Compound; Symmetry; Case; Method; Calculated band gap [eV]; measured
GaAl2P3(010) surface; Imm2, no. 44; 17.4 Å thick; HSE06@PBE; 1.84; -
In2GaP3(11-20) surface; P3m1, no. 156; 6.1 Å thick; DFT-PBEsol; 0.51; -
B12P6As3BiSb2; Pm, no. 6; -; HSE06@PBE; 1.15; -
Te; P3121; (0001) surface, 6.0 Å film; r2SCAN+D3(BJ); 0.33; bulk Te (hexagonal, P3121): band gap 0.34 eV
BiSbSeTe2; R3m; sheet, 3 layers; PBE+D3(BJ); 0.29; -
Na2Ag2Sb4Se7S; Cm, no. 8; -; DFT-PBEsol; 0.00; -
InBiPCl; R3m, no. 160; -; hybrid DFT (HSE06); 0.00; -
1T-SnSe2; P-3m1; sheet, 1 layer; GLLB-SC; 1.51; bulk SnSe2 (P-3m1): band gap 1.05 eV (approximate value)
SrAlGeH; P3m1, no. 156; -; GLLB-SC; 1.55; -
RhPd; P4/mmm, no. 123; -; revPBE; 0.00; -
AgNbO3; R-3; -; hybrid DFT (HSE06); 3.80; AgNbO3 (phase not stated): band gap 2.86 eV
beta-GaAlO3; C2/m; -; PBE0@PBE; 5.50; GaAlO3 (alloy, R-3c): band gap 6.45 eV (film, XPS energy-loss onset)
CdI2-type HfS2; -; 2D form, number of layers: 3; HSE06@PBE; 2.01; bulk HfS2 (P-3m1): band gap 1.96 eV
diamond cubic Si; Fd-3m; -; PBEsol0; 1.88; band gap 1.1 eV (diamond structure, 0 K)
Nb6O3Si2C; C2, no. 5; -; DFT-PBEsol; 0.00; -
WMoSe3Te; C2/m, no. 12; -; HSE06@PBE; 1.04; -